DFT results

When Cs4AuCuAs2 in C2/m is calculated with AK13, the mean high-frequency relative permittivity is 5.321 and the polarization-averaged long-wavelength refractive index is 2.307.

When cadmium zinc tungsten oxide (CdZn3W4O16) in P2, #3 (under biaxial strain of +1% in the (100) plane) is calculated with r2SCAN+D3(BJ)-ATM, the mean high-frequency relative permittivity is 4.768 and the polarization-averaged long-wavelength refractive index is 2.184.

When Li2ZnGeSe4 in Pc is calculated with DFT (PBEsol), the mean high-frequency relative permittivity is 6.105 and the polarization-averaged long-wavelength refractive index is 2.471.

When aluminum hafnium titanium oxide (Al4HfTiO10) in Amm2, #38 is calculated with r2SCAN meta-GGA, the mean high-frequency relative permittivity is 3.587 and the polarization-averaged long-wavelength refractive index is 1.894.

When fergusonite lanthanum niobate in C2/c, #15 (under biaxial strain of -2% in the (010) plane) is calculated with r2SCAN+D3(BJ)-ATM, the mean high-frequency relative permittivity is 4.454 and the polarization-averaged long-wavelength refractive index is 2.111. Experimentally, unstrained LaNbO4 (fergusonite, C2/c) has a refractive index of 2.094 (single crystal, middle principal value).

We ran AK13 on Ba2ZnTe2F2 in P-4m2, #115 (shear strain of +1.12% between the [001] and [100] directions) and found that its mean high-frequency relative permittivity is 4.787 and its polarization-averaged long-wavelength refractive index is 2.188.

We ran AK13 on high-temperature tetragonal niobium oxyphosphate and found that its mean high-frequency relative permittivity is 3.738, its polarization-averaged long-wavelength refractive index is 1.933 and its birefringence (n_e − n_o) is -0.060.

When zinc selenide (-3% [001] uniaxial strain) is calculated with SOGGA (remark: doubtful), the mean high-frequency relative permittivity is 7.430 and the polarization-averaged long-wavelength refractive index is 2.726. As measured, unstrained ZnSe (F-43m) has an electronic permittivity of 5.9 and a refractive index of 2.61 (at 600 nm, CVD material).

When BiPTe2I2 in Pm, #6 is calculated with N12 (remark: doubtful), the mean high-frequency relative permittivity is 12.99 and the polarization-averaged long-wavelength refractive index is 3.604.

When ZnSnO2 in I4mm is calculated with r2SCAN meta-GGA, the mean high-frequency relative permittivity is 4.719 and the polarization-averaged long-wavelength refractive index is 2.172.

We ran r2SCAN+D3(BJ)-ATM on AlSbO4 in P2/c and found that its mean high-frequency relative permittivity is 3.752 and its polarization-averaged long-wavelength refractive index is 1.937.

When Sr2CaSnTe2Se2 in P2/m, #10 (shear strain of +3.6% between the [001] and [010] directions) is calculated with N12, the mean high-frequency relative permittivity is 7.721 and the polarization-averaged long-wavelength refractive index is 2.779.

We ran DFT (PBEsol) on Cu2Al2S3Te in C2, #5 (under biaxial strain of +0.75% in the (100) plane) (remark: doubtful) and found that its mean high-frequency relative permittivity is 7.929 and its polarization-averaged long-wavelength refractive index is 2.816.

We ran r2SCAN meta-GGA on Tl2PtBr5Cl in I4mm, #107 and found that its mean high-frequency relative permittivity is 4.762 and its polarization-averaged long-wavelength refractive index is 2.182.

We ran DFT (PBEsol) on Ag2Ga2GeO6 in C2/m (remark: doubtful) and found that its mean high-frequency relative permittivity is 4.527 and its polarization-averaged long-wavelength refractive index is 2.127.

When Na2Be2SbAs in P-3m1 (2 + 2 superlattice) is calculated with DFT (PBEsol) (remark: doubtful), the mean high-frequency relative permittivity is 9.408 and the polarization-averaged long-wavelength refractive index is 3.067.

We ran DFT (PBEsol) on K3NbSeTe3 in R3m, #160 (remark: doubtful) and found that its mean high-frequency relative permittivity is 5.873 and its polarization-averaged long-wavelength refractive index is 2.423.

We ran HLE16 on potassium barium tantalum oxide (KBa2TaO5) in Immm, #71 and found that its mean high-frequency relative permittivity is 3.604 and its polarization-averaged long-wavelength refractive index is 1.899.

We ran DFT (PBEsol) on rubidium indium thallium selenide (RbIn2TlSe4) in P-6m2, #187 (+2% biaxial (10-10) strain at constant perpendicular cell length) (remark: doubtful) and found that its mean high-frequency relative permittivity is 9.250 and its polarization-averaged long-wavelength refractive index is 3.041.

We ran DFT (PBEsol) on cadmium lead sulfide (CdPb2S3) in Immm, #71 (remark: doubtful) and found that its mean high-frequency relative permittivity is 14.47 and its polarization-averaged long-wavelength refractive index is 3.804.

We ran EV93 on In3GaTeSeS2 in Pm, #6 and found that its mean high-frequency relative permittivity is 9.464 and its polarization-averaged long-wavelength refractive index is 3.076.

We ran DFT-LDA on Sr4SbPBr2 in I-4m2, #119 (remark: doubtful) and found that its mean high-frequency relative permittivity is 7.236 and its polarization-averaged long-wavelength refractive index is 2.690.

When PbB2GeO6 in R-3 is calculated with AK13, the mean high-frequency relative permittivity is 3.503, the polarization-averaged long-wavelength refractive index is 1.871 and the birefringence (n_e − n_o) is -0.082.

When VNO in I41md, #109 is calculated with DFT (PBEsol) (remark: doubtful), the mean high-frequency relative permittivity is 15.95 and the polarization-averaged long-wavelength refractive index is 3.994.